Benchmark for EuTe (Fm-3m)

Lattice constant a: calculated: DFT-PBEsol 6.373 Å | expt.: 6.597 Å; 6.57 Å (rock-salt); 6.603 Å (NaCl type); 6.594 Å
C12: calculated: r2SCAN+rVV10 5.79 GPa; DFT-PBEsol 3.81 GPa; PET-OMat-S (machine-learned potential) 8.02 GPa | expt.: 6.7 GPa (77.6 K)
C11: calculated: r2SCAN+rVV10 105.2 GPa; PET-OMat-S (machine-learned potential) 89.01 GPa; DFT-PBEsol 112.6 GPa | expt.: 93.6 GPa (77.6 K)
Debye temperature: calculated: r2SCAN+rVV10 194.3 K; PET-OMat-S (machine-learned potential) 185.4 K; DFT-PBEsol 199.7 K | expt.: 140 K (calorimetric, specific heat); 189 K (single crystal, from elastic constants, from ultrasonic elastic constants at 77.6 K); 134 K (NaCl type, diffraction, from X-ray Debye-Waller factors)
Volume: calculated: r2SCAN+rVV10 34.13 Å³/atom; PET-OMat-S (machine-learned potential) 35.2 Å³/atom; DFT-PBEsol 32.35 Å³/atom; MACE-MPA-0 (machine-learned potential) 34.74 Å³/atom | expt.: 35.68 Å³/atom (diffraction)
Bulk modulus: calculated: DFT-PBEsol 40.06 GPa; PET-OMat-S (machine-learned potential) 35.02 GPa; r2SCAN+rVV10 38.93 GPa | expt.: 40 GPa; 35.7 GPa (77.6 K)